Simulation summary

TASK predicts that PbB2Se4(100) surface [I422] (14.8 Å film) has a valence band maximum below the vacuum level of 5.81 eV.
r2SCAN+rVV10 gives Va_Pd[0] (site 2 of 2) in CrPtPd6 [P4/mmm] (32-atom cell) a D(E) averaged from about 0.4 eV below to about 0.4 eV above EF of 1.203 states/eV per atom, a spin polarization P close to the Fermi level of 38.79 % and a maximum spin magnetic moment on a single atom of 3.472 μ_B.
BEEF-vdW gives Zr_Ta in TaNbW4 [P-3m1] (1 in 6) a D(E) averaged from about 0.4 eV below to about 0.4 eV above EF of 0.557 states/eV per atom.
GAM gives CaAl2Te4(100) surface [P4/nbm] (4.0 Å film) a calculated band-gap energy of 1.70 eV.
HSE06 predicts that FeSeS(010) surface [P21/c] (13.8 Å film) has an E_vac − E_CBM of 3.87 eV.
HSE06 predicts that Pd2InSb(001) surface [P21/c] (15.4 Å film) has a calculated band-gap energy of 0.00 eV.
PBEsol gives a neutral Sc vacancy (site 1 of 4) in Y3Sc4InN8 [Cm] (32-atom cell, from the pure elements) (remark: doubtful) a defect formation energy of 9.35 eV.
r²SCAN predicts that Na2LiPSe4(100) surface [I-4] (7.1 Å film) has an E_vac − E_CBM of 3.74 eV.
HSE06+D3 gives an atomically thin sheet of SnTeS4 [C2/m] (5 layers) (remark: doubtful: the cell may not be fully relaxed) a valence band maximum below the vacuum level of 6.14 eV.
r²SCAN gives GeSi3C [R-3m] a lattice parameter along the a axis of 3.623 Å, a c-axis length of 45.23 Å, a density ρ of 3.272 g/cc, a mean distance to the closest neighbouring atom of 2.112 Å and a shortest interatomic contact of 1.538 Å.
r²SCAN predicts that B_Ge in GeSiO4 [Cm] (25% B) has a lattice parameter along the a axis of 9.541 Å, a lattice constant b of 9.985 Å, a c-axis length of 5.002 Å, an average distance from the dopant site to its 4 nearest neighbors of 1.463 Å and a relative variation of the volume per atom of -6.696 %.
PBEsol predicts that SrScAgTe3 [Cmcm] has an enthalpy of formation of -1.10 eV/atom.
HSE06 predicts that Nb substituting for Ta in TaIr [P4/mmm] (25% Nb) has a D(E) averaged from about 0.4 eV below to about 0.4 eV above EF of 0.622 states/eV per atom.
PBEsol predicts that Zr2Ni7 [C2/m] has an enthalpy of formation of -0.46 eV/atom. In experiments on it, the formation enthalpy is -413.4 kJ/mol (powder, calorimetry).
r²SCAN gives ZrTi3N4 [Cmmm] a D(E) averaged from about 0.4 eV below to about 0.4 eV above EF of 0.414 states/eV per atom.
HSE12 predicts that Sb substituting for S in Pt4SSe6Te [P1] (1 in 4) has a D(E) averaged from about 0.4 eV below to about 0.4 eV above EF of 0.086 states/eV per atom.
r2SCAN+SOC predicts that Va_Cu[0] (site 3 of 3) in TaNbCu2Al2 [Amm2] (36-atom cell) (remark: doubtful: the average over energy may be far from the value at the Fermi level itself, and can even change the other way) has a D(E) averaged from about 0.4 eV below to about 0.4 eV above EF of 0.657 states/eV per atom.
HSE06 gives LaAu2ZnAl2(11-20) surface [P-3m1] (4.4 Å film) (remark: doubtful: it includes the strain energy of another functional's geometry) a γ_surf of 1.07 J/m^2.
LDA predicts that Pd2Au5Ag [Pbam] has a D(E) averaged from about 0.4 eV below to about 0.4 eV above EF of 0.359 states/eV per atom.
r2SCAN+rVV10 gives Va_Pt[0] in La4PtZn3 [P4/mmm] (32-atom cell, from the pure elements) a defect formation energy of 2.36 eV.
HISS+SOC predicts that BaMgS2(100) surface [Pnma] (10.7 Å film) has a calculated band-gap energy of 2.81 eV.
rVV10 predicts that Ge_Te[0] (site 3 of 4) in SnGe3Te4 [Pm] (32-atom cell, from the pure elements) has a defect formation energy of 1.70 eV.
SG4 predicts that TiNb2C2 [C2/c] has a D(E) averaged from about 0.2 eV below to about 0.2 eV above EF of 0.602 states/eV per atom.
DSH predicts that Li_Pb (site 2 of 3) in Pb3TiO5 [P21] (1 in 12) (remark: doubtful: the result may have an error that comes from the set-up or the analysis) has a maximum spin magnetic moment on a single atom of 0.273 μ_B.
LDA gives Ag3AuSe2(10-10) surface [R32] (4.2 Å film) an E_vac − E_CBM of 4.17 eV.
r²SCAN gives the (001) surface of Pt2Cu [Pnma] (8.1 Å film) a D(E) averaged from about 0.2 eV below to about 0.2 eV above EF of 0.954 states/eV per atom.
r2SCAN+rVV10 predicts that Hf6CN [P-31c] (remark: doubtful: it includes the strain energy of another functional's geometry) has an enthalpy of formation of -0.83 eV/atom.
HSE06 predicts that Sn_Ti in rutile TiO2 [P42/mnm] (1 in 8) has a calculated maximum bandgap in the neighbourhood of the Fermi energy of 3.503 eV and a calculated HOMO-LUMO energy gap ΔEHL of 3.503 eV. When undoped TiO2 (rutile, P42/mnm) is measured, the band gap is 3.1 eV.
r2SCAN+SOC gives Au3CuSn4 [P-3m1] a D(E) averaged from about 0.4 eV below to about 0.4 eV above EF of 0.340 states/eV per atom.
HSE06 gives S_Se (next to 3 Cd and 1 Zn) in Cd2ZnSe3 [P31m] (1 in 18) a calculated maximum bandgap in the neighbourhood of the Fermi energy of 1.759 eV and a calculated HOMO-LUMO energy gap ΔEHL of 1.759 eV. Experimentally, undoped Cd2ZnSe3 (alloy, P63mc) has a band gap of 1.99 eV (295 K, photoluminescence).
optB86b-vdW gives δ-FeAl3Si2 [Pbcn] (remark: doubtful: it includes the strain energy of another functional's geometry) an enthalpy of formation of -0.27 eV/atom.
PBEsol gives MgMnBi2S4Br2(010) surface [C2/m] (7.8 Å film) (remark: not the ground state) a γ_surf of 0.42 J/m^2.